According to r2SCAN+rVV10, monoclinic KTlSiTe2S (C2/m, no. 12) has a Te 5s electron count per atom (filled states) of 1.8, a DOS-weighted average of E − E_VBM over occupied Te 5s states of -10.38 eV, a Te 5p electron count per atom (filled states) of 4.5, a DOS-weighted average of E − E_VBM over occupied Te 5p states of -1.70 eV, a S 3p electron count per atom (filled states) of 4.6 and a DOS-weighted average of E − E_VBM over occupied S 3p states of -3.65 eV.
At the r2SCAN level, cubic strontium copper tin oxide (SrCu3Sn4O12) (Im-3, no. 204) shows a J_s of 0.15 T.
At the GW (G0W0 from r2SCAN) level, Sr2Ta2O7 (Cmcm) shows a theoretical minimum direct band gap of 5.09 eV, a quasiparticle weight at the valence band maximum of 0.76, a spectral weight of the quasiparticle peak at the CBM of 0.82, a bandgap calculated with spin–orbit coupling (SOC) of 5.03 eV and a theoretical lowest direct bandgap including spin-orbit interaction of 5.05 eV. Experiment gives Sr2Ta2O7 (Cmcm) a band gap of 4.5 eV and a band gap of 4.6 eV.
According to r2SCAN, monoclinic Au6Zn2In intermetallic (C2/m, no. 12) has a minimum Au–Zn interatomic distance of 2.68 Å and a minimum Au–In interatomic distance of 2.79 Å.
According to HSE06, monoclinic Pb2YbSbO6 (C2/m, no. 12) has a theoretical bandgap energy of 3.41 eV.
At the r2SCAN with spin–orbit coupling level, orthorhombic ruthenium tetracarbonyl (RuC4O4) (Ibam, no. 72) shows a spin splitting of the valence band of 0.00 meV, a k-linear spin-splitting coefficient of the valence band of 0.00 eV Å, a SOC-induced conduction-band spin splitting of 0.00 meV and a coefficient α of the linear-in-k spin splitting in the conduction band of 0.00 eV Å.
At the r2SCAN level, tetragonal TiTaZn2 intermetallic (P4/mmm, no. 123) shows a wavelength of the reflectance dip of 420 nm and a dip reflectance of 48 %.
At the r2SCAN level, monoclinic cesium potassium iridium oxide (Cs2K2IrO6) (C2/m, no. 12) shows a Bader partial charge averaged over Cs sites of 0.87 e, a Bader partial charge averaged over K sites of 0.85 e, a Bader partial charge averaged over Ir sites of 2.55 e and a Bader partial charge averaged over O sites of -1.00 e.
According to r2SCAN shifted to the HSE06 gap, monoclinic Na3Sc(BO3)2 (P21/c, no. 14) has a principal refractive index at 589 nm (axis inclined 8° to c) of 1.63, a refractive index n_b at 589 nm of 1.70 and a refractive index nearly perpendicular to (100) at a wavelength of 589 nm of 1.71.
According to r2SCAN, hexagonal copper niobium selenide (CuNbSe2) (P63mc, no. 186) has a plasma frequency of 0.40 eV, an rms Fermi velocity ⟨v_F²⟩^(1/2) of 2.05 ×10⁵ m/s, a product of resistivity and mean free path of 646 ×10⁻¹⁶ Ω m², a plasma frequency along the direction where it is lowest of 0.39 eV, a Drude plasma energy (maximum over directions) of 0.43 eV and a resistivity–mean free path product along the best axis of 580 ×10⁻¹⁶ Ω m².
According to HSE06, tetragonal ordered Rb0.5K0.5GaPb (P4mm, no. 99) has a theoretical bandgap energy of 0.00 eV.
At the r2SCAN+rVV10 level, triclinic thallium neptunium sulfide (Tl5NpS5) (P-1, no. 2) shows a spacing between the uppermost valence band and the next one of like spin of 0.05 eV.
According to r2SCAN, tetragonal NiRhSn4 intermetallic (I4/mcm, no. 140) has an interband contribution to ε_2 at 3 eV of 20 and an interband contribution to ε_2 at 5 eV of 11.
According to r2SCAN+U, rhombohedral sodium indium uranium iodide (NaIn2UI6) (R3, no. 146) has a m_h* (ab plane) of 12 mₑ and a m_h* (∥ c) of 42 mₑ.
According to r2SCAN+U, MgMnUO6 (P42nm) has a valence-band effective DOS at 300 K of 1.1e+20 cm⁻³, a spacing between the uppermost valence band and the next one of like spin of 0.20 eV and an E_VBM − E_VBM(opposite spin) of 0.05 eV.
According to r2SCAN, monoclinic ordered Zr2In0.5Al0.5 (C2/m, no. 12) has a 44 component of the elastic stiffness tensor in Voigt notation of 67.8 GPa, a 55 component of the elastic stiffness tensor in Voigt notation of 59.7 GPa, a 66 component of the elastic stiffness tensor in Voigt notation of 57.0 GPa, a 15 component of the elastic stiffness tensor in Voigt notation of -33.0 GPa, a 25 component of the elastic stiffness tensor in Voigt notation of -6.4 GPa and a 35 component of the elastic stiffness tensor in Voigt notation of 28.9 GPa.
According to r2SCAN+rVV10, monoclinic barium lanthanum selenide (Ba2La3Se6) (C2/m, no. 12) has an average volume per atom of 34.0 Å3/atom.
At the r2SCAN level, YRh2Au (P4/mmm) shows a plasma frequency of 4.92 eV, an rms Fermi velocity ⟨v_F²⟩^(1/2) of 4.58 ×10⁵ m/s, a product of resistivity and mean free path of 9.97 ×10⁻¹⁶ Ω m², a plasma frequency along the direction where it is lowest of 4.66 eV, a Drude plasma energy (maximum over directions) of 5.04 eV and a resistivity–mean free path product along the best axis of 9.30 ×10⁻¹⁶ Ω m².
According to r2SCAN+rVV10, monoclinic manganese tantalum sulfide (MnTaS4) (P2/m, no. 10) has a N(E_F) of 0.29 per eV per atom.
According to r2SCAN, monoclinic Mn2Pd4Pt3 intermetallic (C2/m, no. 12) has an E_form of -0.36 eV/atom.
At the r2SCAN level, triclinic Co7Al12 intermetallic (P-1, no. 2) shows a max. atomic-sphere spin moment m_s of 1.11 Bohr magnetons.
According to r2SCAN, monoclinic V6Ru5Rh intermetallic (C2/m, no. 12) has a max. atomic-sphere spin moment m_s of 0.67 Bohr magnetons.
At the r2SCAN+rVV10 level, monoclinic indium gallium antimonide (InGa2Sb3) (Cc, no. 9) shows a Sb 5s electron count per atom (filled states) of 1.4, a DOS-weighted average of E − E_VBM over occupied Sb 5s states of -9.58 eV, a Sb 5p electron count per atom (filled states) of 3.4 and a DOS-weighted average of E − E_VBM over occupied Sb 5p states of -2.87 eV.
At the r2SCAN level, tetragonal barium rhodium palladium arsenide (BaRhPdAs2) (I-4m2, no. 119) shows a principal EFG component V_zz at the As site of -1.80 ×10²¹ V/m², an asymmetry parameter η of the As EFG tensor of 0.75, a magnitude of C_Q(As) of 13.5 MHz and a highest As NQR frequency of 7.36 MHz.
At the r2SCAN+U level, monoclinic sodium lithium vanadium fluoride (Na2LiVF6) (P21/c, no. 14) shows a conduction-band density-of-states effective mass of 23 mₑ, an effective density of states at the conduction band edge at 300 K of 2.8e+21 cm⁻³, an energy difference from the first conduction band to the next with the same spin of 0.00 eV, an E_CBM(opposite spin) − E_CBM of 1.24 eV, a m_h* of 27 mₑ and a hole DOS mass m_dh of 15 mₑ.
According to r2SCAN, ScMgIr (I4mm) has a lightness (L*) of 73, a CIE 1976 a* coordinate of 3, a b* coordinate in CIELAB colour space of 1 and a CIELAB chroma C* of 3.
At the r2SCAN+rVV10 level, Nb3SeBr7 (P3m1) shows a Nb 4d electron count per atom (filled states) of 4.0, a DOS-weighted average of E − E_VBM over occupied Nb 4d states of -2.47 eV, a Se 4p electron count per atom (filled states) of 4.2, a DOS-weighted average of E − E_VBM over occupied Se 4p states of -2.75 eV, a Br 4p electron count per atom (filled states) of 5.2 and a DOS-weighted average of E − E_VBM over occupied Br 4p states of -3.56 eV.
According to r2SCAN, Th2Zn17-type Sm2Zn17 has a mean imaginary dielectric constant ε₂ due to interband transitions at wavelengths of 800 to 2500 nm of 46.
At the r2SCAN+rVV10 level, monoclinic C5H4NO3PSn (P21/c, no. 14) shows a conduction-band density-of-states effective mass of 8.4 mₑ, an effective density of states at the conduction band edge at 300 K of 6.1e+20 cm⁻³, an E_CB2 − E_CB1 of 0.00 eV, a m_h* of 5.8 mₑ, a hole DOS mass m_dh of 6.4 mₑ and a valence-band effective DOS at 300 K of 4e+20 cm⁻³.
At the r2SCAN+rVV10 level, triclinic TiSe2I2 (P-1, no. 2) shows an average volume per atom of 30.0 Å3/atom.
According to r2SCAN, the 193Ir nuclear gamma resonance (NGR) spectrum of cubic NbMnIrGa intermetallic (F-43m, no. 216) has an Ir isomer shift relative to Ir metal of 0.64 mm/s.
At the r2SCAN+rVV10 shifted to the HSE06 gap level, tetragonal Rb2TeCl2F4 (I4/mmm, no. 139) shows a threshold energy for direct absorption of 1 per micrometer of 3.93 eV, a theoretical onset–gap separation (E_onset − E_gap) of 0.00 eV, a threshold energy for direct absorption of 10 per micrometer of 3.96 eV, an α_direct at λ = 589 nm of 0.00 per μm and an ideal solar conversion efficiency of a 0.5 micron thick PV cell without phonon-assisted absorption of 0.1 %.